Computed values

Mg2STe (space group R3m), +4.5% shear strain between [1-100] and [0001] by PBEsol -> lowest zone-center optical phonon frequency (negative if imaginary) 24.05 cm⁻¹, ε∞ (isotropic average) 5.086, polarization-averaged long-wavelength refractive index 2.255
AgInNa2Se2 (space group P-6m2) by WC -> density of states within about 0.2 eV of the Fermi energy 0.146 states/eV per atom
CuLa2Sc (space group P4mm), lattice fixed to that of La2ScAg by PBEsol (remark: doubtful) -> resistivity ρ at 300 K 139.5 micro-ohm cm
Cu3RbSSe (space group P3m1) by PET-OMAD-S (machine-learned potential) -> lowest zone-center optical phonon frequency (negative if imaginary) 57.94 cm⁻¹
YAgSSe (space group Cmm2), +2.25% uniaxial strain along [010], other dimensions held by vdW-DF-cx -> elastic strain energy 4.071 meV atom⁻¹, tension-positive uniaxial stress 2.536 GPa
Pt2Mo-type MoNi2 by PBEsol -> volume per atom 11.9 Å³/atom
CaZrO3 (space group R-3c) by PBEsol -> effective mass of electrons 0.69 m₀
cubic ZrO2 (space group Fm-3m) by r²SCAN -> volume per atom 11.0 Å³/atom; vs experimental value: volume = 10.99 Å³/atom (diffraction)